Simulation summary

δ-TiCu (space group #123), +3.6% uniaxial strain along [100]
functional: DFT (PBEsol)
cell volume per atom: 13.7 Å3/atom
experimental value: unstrained TiCu (P4/mmm): volume 14.08 Å³/atom (diffraction)

Co2PtNi2 (space group R-3m), +1.6% biaxial strain in the (0001) plane
functional: r2SCAN+rVV10
DOS near EF (about ±0.2 eV): 1.058 states/eV per atom
spin polarization P close to the Fermi level: -72.93 %
largest atomic spin magnetic moment: 1.975 Bohr magnetons

HfZr3Au6In6 (space group #121), -2.4% biaxial strain in the (001) plane, other dimensions held
functional: DFT (PBE)
⟨dNN⟩: 2.968 angstrom
shortest In–neighbor distance in the first coordination shell: 2.962 angstrom
distance from indium to the furthest atom in its first coordination sphere: 3.082 angstrom

CsCl-type RbBr (space group Pm-3m), +1.5% uniaxial strain along [110]
functional: SevenNet-l3i5+D3(BJ) (machine-learned potential)
E_strain: 0.477 meV atom⁻¹
uniaxial stress (+ tensile, − compressive): 0.287 GPa

PbZrO3 (space group #99)
functional: DFT (PBEsol)
remark: without LO-TO splitting
ω_max(Γ): 551 1/cm

ZnTe, +2.25% biaxial strain in the (001) plane
functional: DFT (PBEsol)
remark: doubtful
static k value: 11.8
experimental value: unstrained ZnTe (zincblende, F-43m): static permittivity 10.3

Sr6Cr5O15 (space group #5)
functional: PBE+U
net magnetization: 0.46 μB/atom

orthorhombic GeS (space group Pnma)
functional: HSE06@PBE
computed minimum direct energy gap: 1.764 eV
experimental value: smallest direct gap 1.6 eV (single crystal, room-temperature absorption)

In2Se (space group #139)
functional: DFT (PBEsol)
remark: doubtful
cell length c: 6.503 angstrom

Fe3TeO6 (space group #146), +0.75% uniaxial strain along [0001]
functional: DFT (PBE)
cell volume per atom: 11.4 Å3/atom

MoReS4 (space group #164)
functional: SevenNet-l3i5 (machine-learned potential)
remark: doubtful: it includes the strain energy of another functional's geometry
ΔHf: -0.57 eV per atom

SnGe3Te4 (space group #8)
functional: DFT (PBEsol)
remark: doubtful: the gap is so narrow that the bands may be inverted
orientationally averaged effective hole mass (harmonic average): 0.060 mₑ

CuCr4VS8 (space group F-43m), +1.5% biaxial strain in the (001) plane
functional: MACE-MPA-0 (machine-learned potential)
remark: not the ground state
E_strain: 2.672 meV atom⁻¹
average in-plane normal stress (+ tensile, − compressive): 1.606 GPa

ZnS (space group #225), at 12 GPa
functional: PBE+D3(BJ)
remark: doubtful: it includes the strain energy of another functional's geometry
enthalpy difference with respect to the R3m structure: 11.29 meV atom⁻¹

Nb4N (space group Pm-3m)
functional: DFT (PBEsol)
D_calc: 8.349 g cm⁻³
⟨dNN⟩: 2.300 angstrom
unit-cell parameter a: 4.249 angstrom
mean first-shell distance at the Nb site: 2.711 angstrom

Pt2LiIn (space group P4/mmm), on the lattice of Pt2CuIn
functional: DFT (PBE)
computed Eg: 0.00 eV

HfN (space group P63/mmc)
functional: PET-OMAD-S (machine-learned potential)
bulk modulus B0: 248 GPa
experimental value: HfN (Fm-3m): bulk modulus 260 GPa

InGaAl2N4 (space group #115)
functional: PW91
me*: 0.20 mₑ

demicheleite-(Cl) (BiSCl), -4.5% uniaxial strain along [010]
functional: r2SCAN+rVV10
orientationally averaged effective hole mass (harmonic average): 0.719 mₑ

BaSrZr2O6 (space group #123)
functional: r2SCAN meta-GGA
me*: 0.49 mₑ

WMoS2Se2 (space group P-6m2)
functional: MACE-MPA-0+D3(BJ) (machine-learned potential)
remark: without LO-TO splitting
ω_max(Γ): 424 1/cm

Cd3ZnS4 (space group #6), +1% biaxial strain in the (001) plane
functional: PET-MAD-S 1.6 (machine-learned potential)
E_strain: 1.537 meV atom⁻¹
average in-plane normal stress (+ tensile, − compressive): 1.026 GPa

HfV2TiSi4 (space group #25), at 10 GPa
functional: DFT (PBEsol)
DOS near EF (about ±0.2 eV): 0.616 states/eV per atom

MgCd2SeTe2 (space group #156)
functional: revPBE+D3
orientationally averaged effective hole mass (harmonic average): 0.259 mₑ
Hill-averaged shear modulus GH: 9.91 GPa
polycrystalline Young's modulus (Hill): 27.58 GPa
single-crystal elastic constant C11: 59.25 GPa
single-crystal elastic constant C12: 35.30 GPa